crystal; space group; system; theory; remark; result; observed
Zr4NiGe; I422, #97; -; HSEsol; -; mean density of states in a window of roughly ±0.4 eV centred on EF 0.826 states/eV per atom; -
NbAlF5; C2/m; -; BLYP; -; volume 13.9 Å³/atom; -
La2Ag3Cu2; C2/m, #12; neutral vacancy on the lanthanum sublattice (VLa), 28-atom cell, from the pure elements; r²SCAN+rVV10+SOC; doubtful: it includes the strain energy of another functional's geometry; formation energy 2.70 eV; -
Ba4O3; P-43m, #215; -; MACE-MPA-0 (machine-learned potential); -; volume 32.8 Å³/atom; -
CdTe; Pnma; (100) surface, 14.1 Å film; HSE06; -; calculated VBM–CBM gap 1.42 eV; bulk CdTe (cubic, F-43m): band gap = 1.45 eV
PdTe2; P-3m1; Ir substituting for Pd, 16.7% Ir; optPBE-vdW; -; mean density of states in a window of roughly ±0.4 eV centred on EF 0.485 states/eV per atom; -
polar orthorhombic ZrO2; -; hydrogen dopant on an oxygen site (HO) (4-fold site), 6.25% H; r²SCAN; -; "lattice constant a 5.281 Å; b lattice parameter 5.091 Å; c 5.082 Å; average distance from the dopant site to its 4 nearest neighbors 2.226 Å; lattice volume change on a per-atom basis -0.197 %"; -
NbFeGe(001); Pnma, #62; 10.5 Å film; r²SCAN; -; "mean density of states in a window of roughly ±0.2 eV centred on EF 0.601 states/eV per atom; spin polarization P close to the Fermi level -12.51 %; largest atomic spin magnetic moment 2.898 μ_B"; -
Hf3Te2; I4/mmm, #139; tin dopant on a hafnium site (SnHf) (10-fold site), 1 in 15; BEEF-vdW; -; mean density of states in a window of roughly ±0.4 eV centred on EF 0.571 states/eV per atom; -
SrCu2B2O6; I4/mcm, #140; -; r²SCAN+D3(BJ); not the ground state; largest atomic spin magnetic moment 0.671 μ_B; -
Ta2PdS6; C2/m, #12; iridium dopant on a tantalum site (IrTa), 1 in 6; HSE06+D3(BJ); -; energy of substitution 3.85 eV; -
MoTe2; P6_3mc, #186; sheet, 1 layer; rVV10; -; EA 3.98 eV; MoTe2 (P63/mmc): electron affinity = 4.14 eV (film, 5.6 nm, UPS valence edge combined with the Tauc gap)
Ti4Si2CN; P-3m1, #164; -; vdW-DF-cx; -; mean density of states in a window of roughly ±0.4 eV centred on EF 0.415 states/eV per atom; -
B19 WIr; Pmma; -; LDA; doubtful: it includes the strain energy of another functional's geometry; formation energy -0.32 eV per atom; -
Ti5S4; I4/m, #87; -; r²SCAN; -; calculated VBM–CBM gap 0.00 eV; -
TlIO4(100); I4_1/a, #88; 8.8 Å film; r²SCAN+SOC; -; E_vac − E_VBM 7.24 eV; -
Mg6SeS2Te3; P31m, #157; -; PBEsol; -; static relative permittivity 7.9; -
CaAgSeCl; R-3m, #166; -; HSE06+D3(BJ); -; "calculated largest spacing between adjacent energy levels near the Fermi level 2.624 eV; calculated highest occupied to lowest unoccupied eigenvalue gap 2.624 eV"; -
Ba2TaRuO6; Fm-3m, #225; indium dopant on a tantalum site (InTa), 1 in 4; r²SCAN; -; "lattice constant a 8.140 Å; average distance from the dopant site to its 6 nearest neighbors 2.126 Å; lattice volume change on a per-atom basis 1.204 %"; -
Ba3Ti2PbO9; P-3m1; neutral O vacancy (next to 2 Ti), 30-atom cell, from the pure elements; r²SCAN+rVV10; -; formation energy 2.12 eV; -
MoCo2Al; P4/mmm; (110) surface, 9.5 Å film; r²SCAN; -; surface energy 2.90 J m-2; -
Ag3CuCo2Sn2; R-3m, #166; platinum dopant on a copper site (PtCu), 1 in 4; HSEsol; -; "mean density of states in a window of roughly ±0.4 eV centred on EF 0.237 states/eV per atom; spin polarization P close to the Fermi level -15.52 %; largest atomic spin magnetic moment 1.991 μ_B"; -
SrHfPd2; P4/mmm, #123; -; MACE-MPA-0 (machine-learned potential); -; "shear modulus (VRH average) 32.71 GPa; polycrystalline Young's modulus (Hill) 84.25 GPa; second-order elastic constant C11 119.9 GPa; second-order elastic constant C12 52.19 GPa; second-order elastic constant C13 33.31 GPa; second-order elastic constant C33 119.7 GPa"; -
KHBr2; I4/mcm, #140; -; TASK; doubtful; reciprocal of the direction-averaged inverse hole effective mass 1.308 m0; -